Calculated properties

Q: What does rev-vdW-DF2 give for MoTaTe4 (P-6m2) (-1% biaxial strain in the (0001) plane)?
A: The calculated band gap is 0.00 eV.

Task: estimate the HSE06@PBE result for h-BN (P6₃/mmc) (+3.6% shear, axes [11̄00] and [112̄0]).
Answer: calculated band gap 4.81 eV
Experiment gives unstrained BN (h-BN, P63/mmc) a band gap of 5.9 eV (approximate).

Task: estimate the mBJ result for Cs₂NaAlF₆ (Fm3̄m).
Answer: calculated band gap 10.34 eV

Task: estimate the HSE06 result for a 2D slab of CdMgCl₄.
Answer: calculated band gap 5.62 eV

Q: What does r2SCAN give for Zr₂N₂O (I4/mmm)?
A: The calculated band gap is 2.04 eV.

Q: What does HSE06@PBE give for CdMgGa₄O₈ (F4̄3m) (+2% (001) biaxial strain)?
A: The calculated band gap is 3.69 eV.

Q: What does rev-vdW-DF2 give for TiAl (P3̄m1)?
A: The calculated band gap is 0.00 eV.
Experimentally, TiAl (P4/mmm) has a band gap of 0 eV (metallic, no gap).

Q: What does LDA give for rock-salt ZrP (under an applied pressure of 7.5 GPa)?
A: The calculated band gap is 0.00 eV.